First-principles data

HISS gives Ga3B2NAs4 in R3m a calculated band gap E_g of 0.00 eV. r²SCAN predicts that Y2SSe2 in C2/m (on the lattice of Sc2SSe2) has a calculated band gap E_g of 0.96 eV. When unstrained Bi2S3 (orthorhombic, Pnma) is measured, the band gap is 1.3 eV. HSE06+D3(BJ) gives bismuthinite (bismuth(III) sulfide) (-0.75% biaxial strain in the (100) plane) a calculated band gap E_g of 1.85 eV. TASK predicts that Co2SbAsSe2 in P21 has a calculated band gap E_g of 0.79 eV. DD-RSH-CAM predicts that Ruddlesden-Popper Ba2ZrO4 in I4/mmm has a calculated band gap E_g of 5.82 eV. HSE06 predicts that Ni5Al3 in Cmmm (+2% biaxial strain in the (100) plane) has a calculated band gap E_g of 0.00 eV. HSEsol gives Zn2N in Pnnm a calculated band gap E_g of 0.00 eV. r²SCAN predicts that Au2ZnSiSe4 in I-4 has a calculated band gap E_g of 0.27 eV. In experiments on unstrained ZnGeAs2 (chalcopyrite, I-42d), the band gap is 1.15 eV (at Γ). r²SCAN gives chalcopyrite zinc germanium arsenide in I-42d (+1.2% biaxial strain in the (110) plane) a calculated band gap E_g of 0.48 eV. BEEF-vdW predicts that TiNbMoRu in F-43m has a calculated band gap E_g of 0.00 eV. vdW-DF-cx gives Cd5SSeTe3 in Cm a calculated band gap E_g of 0.39 eV. PBEsol+D3 gives CaMgGe in F-43m (on the lattice of CaMgSi) a calculated band gap E_g of 0.63 eV. As measured, Mg0.25Zn0.75O (alloy, wurtzite, P63mc) has a band gap of 3.8 eV (film, 300 K, optical absorption). r²SCAN predicts that ordered Mg0.25Zn0.75O in Pmmm (on the lattice of MgCd3O4) has a calculated band gap E_g of 0.88 eV. HSEsol gives Ta5Fe in P4/mmm a calculated band gap E_g of 0.00 eV. HSE12+SOC predicts that PtAg2 in I4/mmm has a calculated band gap E_g of 0.00 eV. MS2 predicts that Al3BN2P2 in P-4m2 (at 8 GPa) has a calculated band gap E_g of 0.59 eV.